Computed values

We ran rev-vdW-DF2 on WMoSeTe₃ (space group Pm) and found that its mean separation ⟨d⟩ between tungsten and its 6 closest neighbors is 2.690 Å.
Experiment gives Co (β (HCP), P63/mmc) a mean surface energy of 2.1 J/m². We ran DFT (PBEsol) on the hcp cobalt (0001) surface (14.1 Å thick film) (remark: doubtful: it includes the strain energy of another functional's geometry) and found that its surface formation energy is 2.53 J/m2.
We ran PW91 on a 2D form of GeBi₂Te₄ (space group R3m) (1 monolayer) (remark: doubtful: it includes the strain energy of another functional's geometry) and found that its ΔE_f is -0.17 eV per atom.
When NaLi₅ (space group P-62m) is calculated with DFT (PBEsol), the density ρ is 0.701 g/cc, the average nearest-neighbor distance is 3.133 Å, the unit-cell parameter a is 5.537 Å, the c-axis length is 5.149 Å, the mean separation ⟨d⟩ between sodium and its 12 closest neighbors is 3.214 Å and the mean separation ⟨d⟩ between lithium and its 12 closest neighbors is 3.178 Å.
We ran DFT-LDA on the (100) surface of MnPBr (space group Pca21) (11.7 Å film) (remark: not the ground state) and found that its net spin moment is 0.82 μB per atom.
When a neutral V-on-Ta antisite in TaVN (space group P4/nmm) (24-atom cell) is calculated with r2SCAN meta-GGA, the average outward displacement of the defect's nearest neighbors is -0.015 Å and the maximum change in position of a host atom is 0.030 Å.
When neutral antisite cesium on the rubidium sublattice (Cs_Rb) in ordered Cs₀.₂₅Rb₀.₇₅H (space group Pm-3m) (32-site supercell, all Δμ = 0 relative to the elemental phases) is calculated with PBE+D3 (remark: doubtful: it includes the strain energy of another functional's geometry), the ΔE_f is 0.05 eV.
We ran DFT (PBE) on Al₁₂As₉SbP₂ (space group Pm) and found that its density ρ is 3.476 g/cc, its average nearest-neighbor distance is 2.453 Å, its unit-cell parameter a is 7.014 Å, its lattice parameter b is 8.112 Å, its c-axis length is 9.922 Å and its lattice parameter β (conventional cell) is 90.07 °.
We ran r2SCAN+rVV10 on a neutral O interstitial in Li2O (space group Fm-3m) (48-atom cell, Li-rich) (remark: doubtful: it includes the strain energy of another functional's geometry) and found that its ΔE_f is 7.42 eV.
When a 2D form of CdAsO₃ is calculated with rSCAN, the valence band maximum below the vacuum level is 7.70 eV.
We ran rev-vdW-DF2 on selenium substituting for chlorine (Se_Cl) (next to 2 Zn) in ordered Mg₀.₅Zn₀.₅Cl₂ (space group P-4m2) (12.5% Se-doped) and found that its calculated max. energy gap near E_F is 2.469 eV and its calculated electronic gap between occupied and empty levels is 0.663 eV.
We ran PBE+D3(BJ) on the zinc blende boron phosphide (110) surface (space group F-43m) (9.6 Å thick film) and found that its valence band maximum below the vacuum level is 5.56 eV.
When InBP₂ (space group R3m) is calculated with PET-MAD-S 1.6 (machine-learned potential), the Hill shear modulus is 49.51 GPa, the Hill-averaged Young's modulus is 125.1 GPa, the elastic stiffness coefficient c11 is 132.6 GPa, the elastic stiffness coefficient c12 is 44.55 GPa, the elastic stiffness coefficient c13 is 58.38 GPa and the elastic stiffness coefficient c33 is 241.8 GPa.
Experiment gives CaTiO3 (Pnma) a volume of 11.18 Å³/atom (298 K, diffraction). When cubic calcium titanium oxide (space group Pm-3m) is calculated with DFT (PBEsol), the volume is 11.4 Å³/atom.
Experiment gives Fe (δ, Im-3m) a mean surface energy of 2.22 J/m² (high temperature, printed temperature unit doubtful). When a (001) slab of Fe (iron) (space group Fm-3m) (15.3 Å thick film) is calculated with r2SCAN meta-GGA (remark: doubtful: it includes the strain energy of another functional's geometry), the surface formation energy is 3.73 J/m2.
We ran PBE+D3(BJ) on a 2D form of ScSbSe₂Te (space group R3m) (1 monolayer) and found that its harmonic mean of the directional hole effective masses is 0.212 m_e.